| Formula | Symmetry | System | Method | Remark | Result | experiment |
|---|---|---|---|---|---|---|
| strontium hafnium oxide (SrHfO3) | #160 | under 10 GPa | GW (G0W0@PBE) | - | calculated smallest direct gap 5.770 eV | SrHfO3 (Pnma): band gap = 6.1 eV (film, spectroscopic ellipsometry) |
| GaAlN2 | #156 | (11-20) in-plane biaxial strain of -0.75% | PET-OMat-S (machine-learned potential) | - | energy relative to the unstrained cell 1.577 meV/atom; mean in-plane stress, positive in tension -2.968 GPa | - |
| Hf2Mo2CN3 | #187 | - | PET-MAD-S 1.6 (machine-learned potential) | without LO-TO splitting | highest zone-center phonon 571 cm-1 | - |
| Hg2BiBr | #166 | under 2 GPa | DFT-PBEsol | - | density of states within about 0.2 eV of the Fermi level 0.466 states/eV per atom; mean Fermi velocity 6.166 10⁵ m/s | - |
| silicon monophosphide (SiP) | - | nanosheet | LAK | - | hole mass (harmonic mean over directions) 1.549 m_e | - |
| rock salt gadolinium monobismuthide | - | (111) in-plane biaxial strain of -1.6% | DFT-PBEsol | - | magnetic moment 3.49 μB/atom | - |
| Zr5NiSb9 | #85 | - | DFT-PBE | - | lattice constant a 8.913 Å; lattice constant c 8.792 Å | - |
| In2GaN2Sb | #156 | - | PET-OMAD-S (machine-learned potential) | without LO-TO splitting | highest zone-center phonon 662 cm-1 | - |
| rock-salt ZnTe | Fm-3m | - | DFT-r2SCAN | - | calculated band gap 0.00 eV | ZnTe (zincblende, F-43m): band gap = 2.3 eV |
| PbZnSSe | #156 | under 2 GPa | revPBE | - | calculated band gap 0.67 eV | - |
| vanadium mononitride (VN) | #194 | (0001) in-plane biaxial strain of -1% | DFT-PBEsol | without LO-TO splitting | highest zone-center phonon 646 cm-1 | - |
| Pb2HfRuO6 | #123 | - | HSEsol | - | calculated band gap 0.00 eV | - |